DFT results

When NbBeC (P-6m2) is calculated with r²SCAN, the V/N is 9.4 A^3/atom.

We ran r2SCAN+rVV10 on ZrRuBi (F-43m) and found that its V/N is 21.9 A^3/atom.

When ZnBeSi2O6 (C2) is calculated with r²SCAN, the V/N is 12.2 A^3/atom.

We ran r²SCAN on LiMg2Zr (P4/mmm) and found that its V/N is 21.5 A^3/atom.

When KSnN (P6_3mc) is calculated with r2SCAN+rVV10, the V/N is 20.1 A^3/atom.

We ran r2SCAN+rVV10 on NaGaTe2 (I-42d) and found that its V/N is 32.9 A^3/atom.

When HfSeS2 (P2_1/m) is calculated with r2SCAN+rVV10, the V/N is 21.8 A^3/atom.

We ran r2SCAN+rVV10 on KAuS (Cmcm) and found that its V/N is 26.3 A^3/atom. In the lab, it shows a volume of 26.89 Å³/atom (diffraction).

When Cd2ZrCl5 (I4/m) is calculated with r2SCAN+D4, the V/N is 29.5 A^3/atom.

We ran r²SCAN on KS2Cl7 (P-1) and found that its V/N is 28.3 A^3/atom.

We ran r²SCAN on ZrNi2Zn (Fm-3m) and found that its V/N is 13.8 A^3/atom.

We ran r²SCAN on Rb2ZnF6 (Fm-3m) and found that its V/N is 16.9 A^3/atom.